Simulation summary

We ran r2SCAN on TaTiSi in #63 and found that its enthalpy of formation is -0.53 eV/atom.

We ran r2SCAN+rVV10 on RuNiAgAl2 in #107 (biaxially strained by +0.75% in the (001) plane) and found that its volume per atom is 13.6 Å3/atom.

When CdZn5STe5 in #8 is calculated with Stillinger-Weber (force field), the Debye temperature from elastic wave velocities is 229.8 K.

When AlLa2Y in I-4m2 is calculated with r2SCAN, the enthalpy of formation is -0.16 eV/atom.

When TlInBi2S4 in #166 (superlattice with 2/2 periodicity) is calculated with mBEEF, the enthalpy of formation is -0.36 eV/atom.

When Ta2Co3Cu in #166 is calculated with r2SCAN (remark: doubtful: the cells may be in different spin or electronic states, so their differences needn't come from the stated change), the elastic stiffness c33 is 446.3 GPa and the elastic stiffness c44 is 104.6 GPa.

We ran r2SCAN on HfSnO4 in Cmmm (at 2.5 GPa) (remark: without LO-TO splitting) and found that its ω_max(Γ) is 799 cm⁻¹.

We ran LDA on LaRhPt in #74 (remark: doubtful: it includes the strain energy of another functional's geometry) and found that its enthalpy of formation is -0.89 eV/atom.

We ran r2SCAN on RbScTe2 in #194 (biaxially strained by -0.8% in the (0001) plane) (remark: without LO-TO splitting) and found that its ω_max(Γ) is 250 cm⁻¹.

We ran HSE06 on ordered TiPtGe0.5Sn0.5 in #160 and found that its theoretical Eg (direct) is 1.765 eV.

We ran GFN1-xTB (tight binding) on Sn2PbSi5 in #111 (uniaxial strain ∥ [001]: -0.75%) and found that its E_strain is 0.229 meV/atom and its tension-positive uniaxial stress is -0.349 GPa.

In experiments on In2Ge2O7 (C2/m), the band gap is 4.43 eV. We ran r2SCAN0 on thortveitite-type In2Ge2O7 and found that its theoretical energy gap is 5.00 eV.

When Re5S6Se4 in Cm is calculated with rVV10, the DOS near EF (about ±0.4 eV) is 0.429 states/eV per atom.

When FeTeSe in #31 is calculated with r2SCAN (remark: without LO-TO splitting), the ω_max(Γ) is 287 cm⁻¹.

When NaAg2ScCl6 in #146 is calculated with PBEsol, the elastic stiffness c33 is 41.91 GPa, the elastic stiffness c44 is 9.01 GPa, the polycrystalline Poisson's ratio ν (Hill average) is 0.390, the isotropic aggregate VP is 3.561 km/s, the aggregate shear-wave velocity VS is 1.515 km/s and the Debye temperature from elastic wave velocities is 178.8 K.

When GaMg2Ge in R3m is calculated with HSE06 (remark: doubtful: it includes the strain energy of another functional's geometry), the enthalpy of formation is 0.06 eV/atom.

When V2TaSn in #63 is calculated with HSE06 (remark: without LO-TO splitting), the ω_max(Γ) is 295 cm⁻¹.

We ran HSE06 on Rb2PbCd2Se4 in #12 (uniaxial strain ∥ [010]: +3%) and found that its theoretical Eg (direct) is 2.699 eV.

We ran PBEsol on ScOBr in #129 and found that its min. optical phonon freq. at Γ (imag. as negative) is 44.64 cm⁻¹, its average ε∞ is 4.681, its directionally averaged long-wavelength refractive index is 2.163 and its double refraction (ne − no) is -0.319.

In the lab, TaSi2 (P6422) shows a volume of 14.47 Å³/atom (diffraction). When TaSi2 in #129 is calculated with PBEsol, the volume per atom is 15.2 Å3/atom.

When Ba2CuAl2 in #166 is calculated with MACE-MPA-0 (machine-learned potential), the compression modulus is 13 GPa.

When Ag2PbSeTe2 in #36 (fixed Ag2SnSeTe2 cell) is calculated with PBEsol, the theoretical energy gap is 0.00 eV.

When Li2ZrCl6 in #148 is calculated with r2SCAN+D3(BJ), the enthalpy of formation is -2.17 eV/atom.

We ran rVV10 on ordered SnS1.5Se0.5 in #2 (remark: without LO-TO splitting) and found that its ω_max(Γ) is 301 cm⁻¹.